Crystal; Symmetry; Case; Method; Result
Zn4B6O12Te; I-43m; -; r2SCAN; net magnetic moment μ 0.00 Bohr magnetons per atom
PrSmThAl4; No. 44; pH: 7; a Pourbaix diagram (r²SCAN, with tabulated energies of ions and oxides); "aqueous decomposition free energy ΔG_pbx at 0 V and pH 7 4.91 eV per atom; proportion of atoms other than O and H forming aqueous or gaseous species at 0 V and pH 7 29 %; Pilling–Bedworth ratio for the O-containing solids formed at pH 7 and 0 V 1.3"
BaRh2B2H(001); No. 107; same orientation, cut at a different position; r2SCAN; E_surf 0.93 J m-2
NbPSe; No. 71; H_i; r2SCAN; "H–host binding energy for a single guest atom -0.95 eV; effective volume of one added hydrogen atom 11.5 Å3; Δμ_tot of the cell upon incorporation of a single H atom 0.00 Bohr magnetons"
AcN (actinium mononitride); No. 186; -; r²SCAN+rVV10; "bulk modulus B 81 GPa; shear modulus 17 GPa; modulus of elasticity 47 GPa"
SrSbS3; Cc; -; r²SCAN+rVV10; calculated energy band gap 1.79 eV
PmRhAs; No. 109; -; r2SCAN; E_f -1.25 eV per atom
Rh6AsP2; No. 139; -; r2SCAN; E_f -0.73 eV per atom
BaSc2Ga2(112); No. 139; -; PBE; E_surf 0.81 J m-2
Zr2TlN MAX phase(10-12); -; -; r²SCAN+rVV10; work function Φ 3.54 eV
Ca3Al2As4; No. 15; -; r2SCAN; E_f -1.15 eV per atom
KTiO2; No. 166; without spin polarization; PBE; "D_calc 3.92 g/cm3; atomization energy per atom 5.41 eV per atom; D(E_F) 0.66 per eV per atom"
ZrO2: monoclinic ZrO2 with 1 C added and 3 O removed, in charge state −1, structure 8b4f9e; -; -; our DFT code (PBEsol); energy relative to the starting structure -0.39 eV
LuScCo2Ni2; Imm2; -; r2SCAN; net magnetic moment μ 0.37 Bohr magnetons per atom
LuYCu4; No. 44; -; r2SCAN; net magnetic moment μ 0.00 Bohr magnetons per atom
Ge in GaN; -; -; VASP (PBE+U); "trap level above the valence band edge 1.640 eV; photoluminescence energy 1.35 eV; radiative C_n 0.164 10⁻¹³ cm³/s"